chalcopyrite CuInSe2 (space group I-42d), -0.5% biaxial strain in the (110) plane by PBE -> a-axis length 5.870 angstrom, unit-cell edge length c 11.76 angstrom, density 5.513 g cm⁻³, average nearest-neighbor distance 2.493 angstrom, minimum distance from In to its nearest neighbors 2.651 angstrom, distance from indium to the furthest atom in its first coordination sphere 2.655 angstrom [experimental value: unstrained CuInSe2 (chalcopyrite, I-42d): density = 5.77 g/cm³; unstrained CuInSe2 (tetragonal, I-42d): a = 5.784 Å]
PbSi$_{2}$C$_{2}$Sn (space group P3m1, trigonal) by rev-vdW-DF2 -> a-axis length 3.161 angstrom, unit-cell edge length c 23.16 angstrom, density 6.732 g cm⁻³, average nearest-neighbor distance 2.126 angstrom, minimum distance from Sn to its nearest neighbors 2.259 angstrom, distance from tin to the furthest atom in its first coordination sphere 2.329 angstrom
SnGe$_{2}$Se$_{3}$ (space group P$\bar{3}$m1, trigonal), +2% biaxial strain in the (0001) plane by PBEsol -> a-axis length 4.099 angstrom, unit-cell edge length c 9.705 angstrom, density 5.888 g cm⁻³, average nearest-neighbor distance 2.845 angstrom, minimum distance from Sn to its nearest neighbors 2.959 angstrom, distance from tin to the furthest atom in its first coordination sphere 2.959 angstrom
La2AlGaO6 (space group R-3), at 10 GPa by PBE -> a-axis length 5.411 angstrom, unit-cell edge length c 13.10 angstrom, density 7.060 g cm⁻³, average nearest-neighbor distance 2.003 angstrom, minimum distance from Ga to its nearest neighbors 1.964 angstrom, distance from gallium to the furthest atom in its first coordination sphere 1.964 angstrom
GaAlN$_{2}$ (space group P3m1, trigonal) by PBEsol -> a-axis length 3.147 angstrom, unit-cell edge length c 15.28 angstrom, density 4.740 g cm⁻³, average nearest-neighbor distance 1.911 angstrom, minimum distance from N to its nearest neighbors 1.898 angstrom, distance from nitrogen to the furthest atom in its first coordination sphere 1.962 angstrom
NaLiNb$_{2}$O$_{6}$ (space group R3, rhombohedral), -1.6% uniaxial strain along [0001] by r²SCAN -> a-axis length 5.351 angstrom, unit-cell edge length c 13.64 angstrom, density 4.591 g cm⁻³, average nearest-neighbor distance 1.952 angstrom, minimum distance from Na to its nearest neighbors 2.275 angstrom, distance from sodium to the furthest atom in its first coordination sphere 2.477 angstrom
Hf$_{2}$GeSiTe$_{2}$ (space group P$\bar{4}$m2, tetragonal), +1% biaxial strain in the (001) plane by PBEsol -> a-axis length 3.738 angstrom, average nearest-neighbor distance 2.783 angstrom, minimum distance from Si to its nearest neighbors 2.643 angstrom, distance from silicon to the furthest atom in its first coordination sphere 2.804 angstrom
VPtTe4 (space group P2/m), at 6 GPa by PBEsol -> a-axis length 5.429 angstrom, b 3.731 angstrom, unit-cell edge length c 6.713 angstrom, density 9.239 g cm⁻³, average nearest-neighbor distance 2.644 angstrom, minimum distance from Pt to its nearest neighbors 2.637 angstrom
In2Ga4ScAlSe12 (space group P1), +0.75% biaxial strain in the (010) plane by PBEsol -> a-axis length 7.845 angstrom, b 8.387 angstrom, unit-cell edge length c 8.555 angstrom, density 5.373 g cm⁻³, average nearest-neighbor distance 2.503 angstrom, minimum distance from Ga to its nearest neighbors 2.429 angstrom
Hg$_{4}$SnGeSe$_{8}$ (space group C2, monoclinic), +1.2% uniaxial strain along [010] by PBE -> a-axis length 8.275 angstrom, b 11.99 angstrom, unit-cell edge length c 8.278 angstrom, density 6.573 g cm⁻³, average nearest-neighbor distance 2.563 angstrom, minimum distance from Sn to its nearest neighbors 2.583 angstrom
HfPt$_{3}$S$_{7}$Se (space group P3m1, trigonal), at 4.5 GPa by PBE+D3(BJ) -> a-axis length 3.567 angstrom, unit-cell edge length c 19.02 angstrom, density 8.454 g cm⁻³, average nearest-neighbor distance 2.424 angstrom, average Pt-site bond length (6 nearest neighbors) 2.395 angstrom
cadmium telluride, -1.2% uniaxial strain along [111] by r²SCAN -> a-axis length 6.548 angstrom, density 5.680 g cm⁻³, average nearest-neighbor distance 2.830 angstrom, minimum distance from Te to its nearest neighbors 2.830 angstrom, distance from tellurium to the furthest atom in its first coordination sphere 2.837 angstrom, mean lateral strain ε$_{lat}$ 0.353 % [experimental value: unstrained CdTe (sphalerite, F-43m): a = 6.477 Å (298 K); unstrained CdTe (zinc blende, F-43m): density = 5.8 g/cm³]
orthorhombic tridymite (silicon dioxide) (space group C222$_{1}$, orthorhombic), +1.5% uniaxial strain along [010] by PBEsol -> a-axis length 5.009 angstrom, b 9.009 angstrom, unit-cell edge length c 8.292 angstrom, density 2.133 g cm⁻³, average nearest-neighbor distance 1.615 angstrom, minimum distance from Si to its nearest neighbors 1.610 angstrom [experimental value: SiO2 (C2221): a = 5.034, b = 8.755, c = 8.212 Å (diffraction, on the paper's own axes); unstrained SiO2 (α-tridymite, C2221): density = 2.26 g/cm³]
SrNi$_{2}$As$_{2}$ (space group I4/mmm, tetragonal) by PBE -> a-axis length 4.155 angstrom, unit-cell edge length c 10.64 angstrom, density 6.416 g cm⁻³, average nearest-neighbor distance 2.561 angstrom, minimum distance from Sr to its nearest neighbors 3.302 angstrom, distance from strontium to the furthest atom in its first coordination sphere 4.155 angstrom [experimental value: a = 4.148, c = 10.231 Å (ThCr2Si2-type collapsed tetragonal, single crystal, 300 K, single-crystal XRD)]
Hf3Si3N8 (space group R3), +2.25% uniaxial strain along [0001] by PBE -> a-axis length 9.190 angstrom, unit-cell edge length c 6.864 angstrom, density 7.262 g cm⁻³, average nearest-neighbor distance 1.815 angstrom, minimum distance from Hf to its nearest neighbors 1.971 angstrom, distance from hafnium to the furthest atom in its first coordination sphere 2.262 angstrom
silicon carbide (space group P$\bar{6}$m2, hexagonal) by rev-vdW-DF2 -> a-axis length 3.097 angstrom, unit-cell edge length c 6.644 angstrom, density 2.413 g cm⁻³, average nearest-neighbor distance 1.788 angstrom [experimental value: SiC (6H, P63mc): density = 3210 kg/m³, or 3.21 g/cm³ (300 K)]
TaNbAl6 (space group C2/m), at 4 GPa by PBEsol -> a-axis length 9.259 angstrom, b 3.791 angstrom, unit-cell edge length c 7.583 angstrom, density 5.959 g cm⁻³, average nearest-neighbor distance 2.679 angstrom, minimum distance from Al to its nearest neighbors 2.677 angstrom
ZrFe4Al8 (space group I4/mmm), spins ferromagnetic by PBEsol -> a-axis length 8.511 angstrom, unit-cell edge length c 4.934 angstrom, density 4.929 g cm⁻³, average nearest-neighbor distance 2.532 angstrom [experimental value: ZrFe4Al8 (I4/mmm): a = 8.631, c = 5.015 Å]
Y$_{2}$Sc$_{3}$Al$_{2}$N$_{7}$ (space group R3m, rhombohedral) by PBEsol -> a-axis length 3.171 angstrom, unit-cell edge length c 54.25 angstrom, density 4.900 g cm⁻³, average nearest-neighbor distance 2.219 angstrom, minimum distance from Y to its nearest neighbors 2.338 angstrom, distance from yttrium to the furthest atom in its first coordination sphere 2.344 angstrom
Na3AsS4 (space group P-421c) by PBE -> a-axis length 7.098 angstrom, unit-cell edge length c 7.209 angstrom, density 2.489 g cm⁻³, average nearest-neighbor distance 2.465 angstrom, minimum distance from As to its nearest neighbors 2.204 angstrom, distance from arsenic to the furthest atom in its first coordination sphere 2.204 angstrom [experimental value: a = 7.041, c = 7.142 Å (298 K, powder XRD)]
La$_{2}$PbHfO$_{6}$ (space group R$\bar{3}$, rhombohedral), at 8 GPa by PBE -> a-axis length 6.108 angstrom, unit-cell edge length c 14.19 angstrom, density 8.255 g cm⁻³, average nearest-neighbor distance 2.156 angstrom, minimum distance from Pb to its nearest neighbors 2.470 angstrom, distance from lead to the furthest atom in its first coordination sphere 2.470 angstrom
Tm$_{3}$V$_{2}$Fe$_{2}$ (space group Pbcm, orthorhombic) by PBE -> a-axis length 5.740 angstrom, b 7.199 angstrom, unit-cell edge length c 13.19 angstrom
w-BN (space group P63mc) by PBEsol -> a-axis length 2.542 angstrom, unit-cell edge length c 4.205 angstrom, density 3.502 g cm⁻³, average nearest-neighbor distance 1.560 angstrom, minimum distance from N to its nearest neighbors 1.560 angstrom, distance from nitrogen to the furthest atom in its first coordination sphere 1.575 angstrom [experimental value: a = 2.55, c = 4.215 Å (wurtzite (B4), X-ray powder diffraction), density = 3.48 g/cm³ (wurtzite, 300 K)]
famatinite-type Cu$_{3}$AsSe$_{4}$, +2% biaxial strain in the (001) plane by r²SCAN -> a-axis length 5.677 angstrom, unit-cell edge length c 10.77 angstrom, density 5.562 g cm⁻³, average nearest-neighbor distance 2.404 angstrom, minimum distance from Cu to its nearest neighbors 2.391 angstrom, distance from copper to the furthest atom in its first coordination sphere 2.424 angstrom [experimental value: unstrained Cu3AsSe4 (I-42m): density = 5.61 g/cm³; unstrained Cu3AsSe4 (tetragonal, sphalerite-like, I-42m): a = 5.57, c = 10.957 Å]